SOGGA predicts that the neutral Ir vacancy (next to 2 Ga and 10 Ir) in Ir₂Ga (P2/m) (24-atom supercell, Ga-rich conditions) (remark: doubtful: it includes the strain energy of another functional's geometry) has a ΔEf of 1.8 eV. EAM (force field) predicts that NiAg₂Al₅ (R3m) (remark: without LO-TO splitting) has a maximum zone-center phonon frequency (no LO-TO splitting) of 290 cm^-1. DFT-r2SCAN gives Ru₄Ta₃NbC₆ (P1) a mean atomic volume of 12 Å³/atom. DFT-r2SCAN gives In incorporated on the Sb sublattice in Ca₅Sb₃ (P6₃/mcm) (1 out of 12) a substitution energy of 1.9 eV. r2SCAN+rVV10 gives the (001) surface of Fe2Co3Ni4 (C2/m) (10.5 Å film) a DOS near EF (about ±0.2 eV) of 0.690 states/eV per atom, a spin polarization near EF of -68.30 % and a maximum local spin moment of 3.216 μ_B. r2SCAN+rVV10 predicts that Pb₄CdSeS₂Te₂ (C2/m) (remark: doubtful: it includes the strain energy of another functional's geometry) has a Pb₄CdSe₃Te₂–Pb₄CdS₃Te₂ mixing energy (R-3m endmembers as reference) of 1.031 meV per atom. DFT-r2SCAN gives Be incorporated on the Ge sublattice in alpha-PbO2-type germanium dioxide (Pbcn) (1 out of 16) a computed maximum bandgap in the neighbourhood of the Fermi energy of 2.149 eV and a computed HOMO-LUMO gap of 0.000 eV. In experiments on undoped GeO2 (rutile, P42/mnm), the band gap is 4.68 eV (10 K, optical absorption). SevenNet-0 (machine-learned potential) predicts that Hf3VN (Cmcm) has a ΔEf of -0.7 eV atom⁻¹.